DFT (PBEsol) predicts that a sheet of As2Se3 (remark: without LO-TO splitting) has an ω_max(Γ) of 290 1/cm.
GW (G₀W₀@PBE) predicts that ordered Cd0.5Zn0.5S0.5Se0.5 (P3m1, trigonal) has a theoretical minimum vertical band gap of 1.376 eV. Experiment gives Cd0.5Zn0.5S0.5Se0.5 (wurtzite, P63mc) a band gap of 2.43 eV (film, 300 K, optical transmission).
PBE+D3(BJ) predicts that ordered In0.5Ga0.5S0.25Se0.75 (P3m1, trigonal) ((0001) in-plane biaxial strain of +2.4%, no out-of-plane cell relaxation) has a mean nearest-neighbour (NN) spacing of 2.559 Å, a smallest first-neighbour distance of sulfur of 2.454 Å and a largest S–ligand distance in the first coordination shell of 2.454 Å.
DFT (PBE) predicts that TiNbCo6 (P4/mmm, tetragonal) has a density of states N(E) averaged over approximately EF ± 0.2 eV of 1.120 states/eV per atom, a spin polarization ratio near the Fermi energy of -59.21 % and a maximum local spin moment of 1.054 μ_B.
DFT-LDA gives V6FeNi (Pm-3, cubic) an enthalpy of formation of -0.21 eV per atom.
DFT (PBE) predicts that fcc nickel has a density of states N(E) averaged over approximately EF ± 0.2 eV of 1.698 states/eV per atom, a mean magnitude of the group velocity on the Fermi surface of 2.813 10⁵ m/s, a spin polarization ratio near the Fermi energy of -79.55 %, a Hill shear modulus of 97.13 GPa, an E_VRH of 251.8 GPa and an elastic tensor component C11 of 286.6 GPa. Experimentally, it has a shear modulus of 76 GPa (electroformed), a Young's modulus of 200 GPa (fcc, 298 K) and a C11 of 261.2 GPa (0 K).
DFT (PBE) predicts that RbCuTe (P4/nmm, tetragonal) (-0.5% (001) biaxial strain) (remark: without LO-TO splitting) has an ω_max(Γ) of 117 1/cm.
DFT (PBE) predicts that PbMg2SSe2 (P-3m1, trigonal) (constrained to the PbCd2SSe2 lattice) (remark: without LO-TO splitting) has an ω_max(Γ) of 273 1/cm.
r2SCAN+rVV10 predicts that IrMn (Cmmm, orthorhombic) (remark: not the ground state) has a net spin moment of 2.10 μB/atom.
LAK gives AuZn2 (I4/mmm) (+0.75% uniaxial strain along [110]) a density of states N(E) averaged over approximately EF ± 0.2 eV of 0.244 states/eV per atom and a mean magnitude of the group velocity on the Fermi surface of 12.60 10⁵ m/s.
DFT (PBE) predicts that Ca3Ga2N4 (C2/c, monoclinic) has a density of 4.151 g/cm3, a mean nearest-neighbour (NN) spacing of 2.134 Å, an a of 10.70 Å, a b lattice parameter of 8.403 Å, a unit-cell edge length c of 5.618 Å and a conventional-cell β of 91.16 deg. When it is measured, the density is 4.211 g/cm³ (α, monoclinic, X-ray density).
r2SCAN meta-GGA predicts that CoNi2Al2 (Imm2, orthorhombic) has a density of states N(E) averaged over approximately EF ± 0.2 eV of 0.878 states/eV per atom.